{"compound": "InGa₄AlSb₆", "space_group": "Pm", "system": "neutral Al on the Sb site (Al(Sb)) (site 5 of 6), 24 atoms per supercell, pure elements as reference", "method": "r2SCAN+D4", "remark": "doubtful: it includes the strain energy of another functional's geometry", "formation energy [eV]": 1.68}
{"compound": "WMo3Se7Te", "space_group": "P3m1", "system": "Bi substituting for W, 1 in 4", "method": "r2SCAN+D3(BJ)", "energy of substitution [eV]": 5.14}
{"compound": "VAu₃", "space_group": "I4/mmm", "system": "neutral Au on the vanadium site (Au(V)), calculated in a cell of 32 atoms", "method": "DFT-r2SCAN", "density of states N(E) averaged over approximately EF ± 0.4 eV [states/eV per atom]": 0.603, "spin polarization near EF [%]": 4.44, "net spin magnetisation per cell [μB]": 3.003, "maximum site-projected spin moment [μB]": 2.639}
{"compound": "Pt₂Sn₅(101̄1) slab", "space_group": "R3̄m", "system": "3.9 Å slab", "method": "DFT-r2SCAN", "vacuum work function [eV]": 4.40}
{"compound": "NbV₂Mo(110) slab", "space_group": "P4/mmm", "system": "4.3 Å slab", "method": "DFT-r2SCAN", "density of states N(E) averaged over approximately EF ± 0.2 eV [states/eV per atom]": 1.522}
{"compound": "CoPd₃", "space_group": "I4/mmm", "method": "DFT-r2SCAN", "density of states N(E) averaged over approximately EF ± 0.2 eV [states/eV per atom]": 0.971, "mean Fermi speed [10⁵ m/s]": 3.353, "spin polarization near EF [%]": -66.03, "maximum site-projected spin moment [μB]": 2.229, "experiment": "CoPd3 (alloy, Fm-3m): ordered moment = 2 μB (for Co, neutron diffuse scattering)"}
{"compound": "MnFe₂Ga₃", "space_group": "Cmmm", "system": "substitutional Ru impurity at the Fe site (Ru(Fe)), 1/12 substitution", "method": "DFT-HSE06", "energy of substitution [eV]": -0.44}
{"compound": "copper germanate", "system": "neutral Cu vacancy (V(Cu)) in a sheet, calculated in a cell of 30 atoms", "method": "DFT-HSE06", "remark": "not the ground state", "electron affinity (EA) [eV]": 6.83}
{"compound": "In₃AlAsSb₃", "space_group": "P3m1", "system": "substitutional P impurity at the As site (P(As)), 1/4 substitution", "method": "DFT-HSE06", "density of states N(E) averaged over approximately EF ± 0.4 eV [states/eV per atom]": 0.037}
{"compound": "IrSbS(100) slab", "space_group": "Pca2₁", "system": "6.0 Å slab", "method": "HISS", "theoretical energy band gap [eV]": 1.14}
{"compound": "Ti₆PdBi", "space_group": "Pm3̄", "system": "neutral Bi vacancy (V(Bi)), calculated in a cell of 32 atoms", "method": "HISS", "density of states N(E) averaged over approximately EF ± 0.4 eV [states/eV per atom]": 0.763}
{"compound": "TiPtNi₃Al₅", "space_group": "P1", "system": "neutral Ni vacancy (V(Ni)) (next to 8 Al, 2 Ni and 2 Pt), calculated in a cell of 30 atoms", "method": "DFT-HSE06", "density of states N(E) averaged over approximately EF ± 0.4 eV [states/eV per atom]": 0.336}